DFT results

[r²SCAN] PdGa (space group P213): volume per atom = 14.8 A^3/atom [experimental value: volume = 14.68 Å³/atom (295 K, diffraction)]
[revPBE] tetragonal CeC₂ (space group I4/mmm): volume per atom = 15.3 A^3/atom [experimental value: volume = 16.21 Å³/atom (diffraction)]
[HSEsol] Heusler Ni₂NbAl: volume per atom = 12.8 A^3/atom
[r²SCAN+D3] PbVO₃Cl (space group Pnma): volume per atom = 15.7 A^3/atom
[SCAN] BiVO2(SeO3)2 (space group P21/c): volume per atom = 13.8 A^3/atom [experimental value: volume = 13.71 Å³/atom (293 K, diffraction)]
[vdW-DF-cx] rock-salt CaSe (space group Fm-3m): volume per atom = 25.5 A^3/atom
[r²SCAN+rVV10] monoclinic perovskite BiMnO₃ (space group C2/c): volume per atom = 12.0 A^3/atom
[SCAN] yttrium telluride YTe₃ (space group Cmcm): volume per atom = 30.4 A^3/atom